Within GW (G₀W₀@PBE), Ca$_{3}$PCl$_{3}$ perovskite is found to have a computed energy gap of 3.45 eV.
Cd5SeTe4 (R3m) (-2.4% biaxial strain in the (0001) plane) was studied in DFT-PBEsol, where its computed min. direct gap equals 0.268 eV. When unstrained Cd5SeTe4 (alloy, F-43m) is measured, the band gap is 1.43 eV (photoluminescence).
Within DFT (LDA), Ag2PbSbI (P3m1) (remark: doubtful: the gap is so narrow that the bands may be inverted) is found to have a CBM effective mass of 0.21 m0.
monoclinic Co1 Ni1 Ru2 (Cm) was studied in optB88-vdW, where its magnetic moment equals 0.32 μ_B/atom.
Within HSEsol, trigonal Ge1 Mg4 O8 Si1 (P3m1) is found to have a computed energy gap of 5.82 eV.
Within DFT-PBEsol, rhombohedral N4 Ti1 Zr3 (R$\bar{3}$m) (under biaxial strain of -1% in the (0001) plane) is found to have an a of 3.133 Å, a c-axis length of 31.21 Å, a calculated density of 7.088 g cm⁻³, a ⟨d$_{NN}$⟩ of 2.216 Å, a shortest Zr nearest-neighbour distance of 2.252 Å and a distance from Zr to its farthest first-shell neighbor of 2.257 Å.
cubic cadmium sulphide (F$\bar{4}$3m) was studied in revPBE+D3(BJ), where its computed energy gap equals 1.19 eV. As measured, it has a band gap of 2.41 eV (cubic).
O1-nickel dioxide (P$\bar{3}$m1) (under biaxial strain of +0.75% in the (0001) plane) was studied in r²SCAN+rVV10, where its volume equals 9.7 Å³/atom.
Within DFT-r2SCAN, monoclinic Ge1 Si11 (Cm) (under biaxial strain of -0.8% in the (001) plane) is found to have a volume of 20.1 Å³/atom.
orthorhombic F12 Na1 Ni5 (Cmmm) was studied in PBE+U, where its E$_{f}$ equals -2.31 eV atom⁻¹.
tetragonal Co2 Fe1 Pd1 (P4mm) was studied in DFT-r2SCAN, where its D(E) averaged from about 0.2 eV below to about 0.2 eV above E$_{F}$ equals 0.783 states/eV per atom, its mean carrier speed at the Fermi energy equals 3.544 10⁵ m/s, its spin polarization near the Fermi level equals -65.72 % and its maximum spin magnetic moment on a single atom equals 3.076 μ_B.
monoclinic nickel diarsenide (NiAs$_{2}$) (C2/c) was studied in DFT (LDA), where its computed energy gap equals 0.24 eV. In experiments on NiAs2 (β, rammelsbergite, marcasite type, Pnnm), the band gap is 0.05 eV (ceramic, thermal gap, approximate, from data at 400-500 K, resistivity vs temperature).